Ga2SeS (P-6m2), uniaxial strain ε = -2% along [1-100]
functional: PBE+D3(BJ)
mean transverse strain: 0.465 %

PtSeTe (P3m1), biaxial ε∥ = -2.4%, (10-10) plane
functional: optB88-vdW
volume: 23 Å³/atom

hexagonal iron selenide, biaxial ε∥ = +0.75%, (0001) plane
functional: PET-OMat-S (machine-learned potential)
volume: 17 Å³/atom
observed: unstrained FeSe (P63/mmc): volume 17.06 Å³/atom (diffraction)

W3MoGe2Si6 (C2/m), biaxial ε∥ = -1%, (100) plane
functional: r²SCAN
calculated band gap: 0.0 eV

Ag2Cu3InSn2 (Pm), under 3 GPa pressure
functional: r²SCAN
longest distance from In to its first shell of neighbours: 3.078 Å
change in volume: -3.151 %

Al3As2Sb (P3m1), [11-20], [1-100] shear strain component = +3%
functional: PET-MAD-S 1.6 (machine-learned potential)
energy relative to the unstrained cell: 2.429 meV/atom
shear stress: 1.069 GPa

Zr2TiSSe5 (Cm), uniaxial strain ε = -1% along [010]
functional: r²SCAN+D3(BJ)
volume: 24 Å³/atom

CaSrZr2O6 (P4/mmm)
functional: mBJ
calculated band gap: 4.3 eV

KTaO3 (potassium tantalate) (Pm-3m), under biaxial strain of -3% in the (001) plane, other dimensions fixed
functional: GGA-PBEsol
calculated smallest direct gap: 2.780 eV
observed: unstrained KTaO3 (Pm-3m): smallest direct gap 4.15 eV (295 K, spectroscopic ellipsometry)

TiTaC2 (R-3m), +0.8% uniaxial strain along [1-100]
functional: GGA-PBEsol
density of states within about 0.2 eV of the Fermi level: 0.296 states/eV per atom
energy relative to the unstrained cell: 0.995 meV/atom
uniaxial stress, positive in tension: 3.922 GPa

CdZnSi2O6 (R3)
functional: HSE06@PBE
calculated smallest direct gap: 4.930 eV

Co2GaAl (P4/mmm), biaxial ε∥ = -0.8%, (100) plane
functional: WC
density of states within about 0.2 eV of the Fermi level: 0.527 states/eV per atom
mean Fermi velocity: 2.543 10⁵ m/s

GeSiC2 (P3m1)
functional: GGA-PBEsol
formation energy: 0.1 eV/atom

In3AlGaN2Sb3 (Cm)
functional: SevenNet-l3i5 (machine-learned potential)
remark: doubtful: it relaxed to a cell whose proportions differ from the given one's by over 8%
formation energy: 0.0 eV/atom

GaSe (gallium selenide), sheet
functional: HSE
calculated smallest direct gap: 2.776 eV

NaZnO4 (P2/m), uniaxial strain ε = +1.5% along [010]
functional: PET-OMat-S (machine-learned potential)
volume: 11 Å³/atom

HfMoO5 (Pmn21), at 4 GPa
functional: GGA-PBEsol
longest distance from O to its first shell of neighbours: 2.021 Å
change in volume: -2.403 %

GaAl2As3 (I-4m2)
functional: PBEsol+D3(BJ)
calculated smallest direct gap: 1.332 eV

Tl2PbSnF6 (P4/mmm)
functional: r²SCAN
density: 6.722 g/cm³
mean distance to the nearest neighbour: 2.523 Å
lattice constant a: 4.721 Å
lattice constant c: 9.405 Å
mean distance from the Tl site to its 12 nearest neighbours: 3.334 Å

HfSnSi2O8 (Immm)
functional: GGA-PBEsol
hole mass (harmonic mean over directions): 1.543 m_e
shear modulus (Hill average): 131.3 GPa
Young's modulus (Hill average): 335.0 GPa
Poisson's ratio (Hill average): 0.276
longitudinal speed of sound in a polycrystal: 7.992 km/s

AlNbO4 (P-4m2)
functional: LAK
volume: 10 Å³/atom

Ti3Sn (Pm-3m), uniaxial strain ε = +1.5% along [001]
functional: GGA-PBE
density of states within about 0.2 eV of the Fermi level: 1.427 states/eV per atom
mean Fermi velocity: 1.820 10⁵ m/s
energy relative to the unstrained cell: 0.432 meV/atom
uniaxial stress, positive in tension: 0.507 GPa

Cd2BeSe3 (P3m1)
functional: GGA-PBEsol
remark: doubtful
static dielectric constant: 11

Sr2RuPbO6 (P4/mmm)
functional: GGA-PBEsol
density of states within about 0.2 eV of the Fermi level: 0.304 states/eV per atom
spin polarisation near the Fermi level: -73.50 %
largest spin moment on one atom: 1.661 μB

HfTi2N3 (Immm)
functional: r²SCAN+rVV10
remark: doubtful: it includes the strain energy of another functional's geometry
formation energy: -2.0 eV/atom

GaAlN2 (R-3m), biaxial ε∥ = -2%, (0001) plane
functional: GGA-PBEsol
remark: without LO-TO splitting
highest zone-center phonon: 711 cm-1

NbTi3O8 (C222)
functional: GGA-PBE
volume: 12 Å³/atom

Au7In3Sn2Bi3 (P3m1)
functional: r²SCAN
calculated band gap: 0.0 eV

Ba2SrZr3O9 (P4/mmm)
functional: MACE-MPA-0 (machine-learned potential)
lowest optical phonon at the zone centre (negative if imaginary): -57.38 cm⁻¹

Pb3Sn2S7 (I4/mmm)
functional: GGA-PBEsol
remark: doubtful
density of states within about 0.4 eV of the Fermi level: 0.192 states/eV per atom

rock-salt TiN (Fm-3m)
functional: PBE+D3(BJ)-ATM
volume: 9 Å³/atom
observed: volume 9.49 Å³/atom (diffraction)

B2 AlRu (Pm-3m), uniaxial strain ε = -3% along [111]
functional: r²SCAN
density of states within about 0.2 eV of the Fermi level: 0.728 states/eV per atom
mean Fermi velocity: 5.948 10⁵ m/s
energy relative to the unstrained cell: 14.35 meV/atom
uniaxial stress, positive in tension: -11.95 GPa